Simulation summary

Calculations on ordered Hg0.5Zn0.5F2 (space group Cmc2_1) with G₀W₀@HSE06 yield a minimum direct energy gap E_g from HSE06-based G₀W₀ of 5.56 eV and an E_g^dir − E_g (HSE06+G0W0) of 0.00 eV.
With G₀W₀@HSE06, we obtain for K8Pb2O7(O2) (space group P1) a minimum direct energy gap E_g from HSE06-based G₀W₀ of 4.33 eV and an E_g^dir − E_g (HSE06+G0W0) of 0.05 eV.
Calculations on Na4CdO3 (space group I-4m2) with G₀W₀@HSE06 yield a minimum direct energy gap E_g from HSE06-based G₀W₀ of 3.71 eV and an E_g^dir − E_g (HSE06+G0W0) of 0.00 eV.
Calculations on Ag4Hg3Sn2Se9 (space group P1) with G₀W₀@HSE06 yield a minimum direct energy gap E_g from HSE06-based G₀W₀ of 1.26 eV and an E_g^dir − E_g (HSE06+G0W0) of 0.00 eV.
Calculations on K8SrCaW4ReO20(AsO4) (space group P1) (start: HSE06) with G₀W₀@HSE06 yield a minimum direct energy gap E_g from HSE06-based G₀W₀ of 6.42 eV and an E_g^dir − E_g (HSE06+G0W0) of 0.00 eV.
With G₀W₀@HSE06, we obtain for ordered Mg0.75Cd0.25Te (space group P-43m) a minimum direct energy gap E_g from HSE06-based G₀W₀ of 3.48 eV and an E_g^dir − E_g (HSE06+G0W0) of 0.00 eV. In the lab, Mg0.75Cd0.25Te (alloy, F-43m) shows a band gap of 2.8 eV (film).
Calculations on Be4Sn5As4 (space group F-43m) (start: HSE06) with G₀W₀@HSE06 yield a minimum direct energy gap E_g from HSE06-based G₀W₀ of 3.04 eV and an E_g^dir − E_g (HSE06+G0W0) of 0.00 eV.
Calculations on K4PbO4 (space group P-1) (start: HSE06) with G₀W₀@HSE06 yield a minimum direct energy gap E_g from HSE06-based G₀W₀ of 4.59 eV and an E_g^dir − E_g (HSE06+G0W0) of 0.00 eV.
Calculations on NaMo3Se3 (space group P6_3/m) (start: HSE06) with G₀W₀@HSE06 yield a minimum direct energy gap E_g from HSE06-based G₀W₀ of 0.47 eV and an E_g^dir − E_g (HSE06+G0W0) of 0.07 eV.
With G₀W₀@HSE06, we obtain for Na4CdOF4 (space group P4_2/m) a minimum direct energy gap E_g from HSE06-based G₀W₀ of 5.64 eV and an E_g^dir − E_g (HSE06+G0W0) of 0.65 eV.
With G₀W₀@HSE06, we obtain for AgMg2Ga2NOF12 (space group Cm) a minimum direct energy gap E_g from HSE06-based G₀W₀ of 6.45 eV and an E_g^dir − E_g (HSE06+G0W0) of 0.00 eV.
Calculations on CsGa3Te8Cl12 (space group R32) (start: HSE06) with G₀W₀@HSE06 yield a minimum direct energy gap E_g from HSE06-based G₀W₀ of 3.28 eV and an E_g^dir − E_g (HSE06+G0W0) of 0.07 eV.
Calculations on RbMo3Se3 (space group P63/m) (start: HSE06) with G₀W₀@HSE06 yield a minimum direct energy gap E_g from HSE06-based G₀W₀ of 0.52 eV and an E_g^dir − E_g (HSE06+G0W0) of 0.02 eV.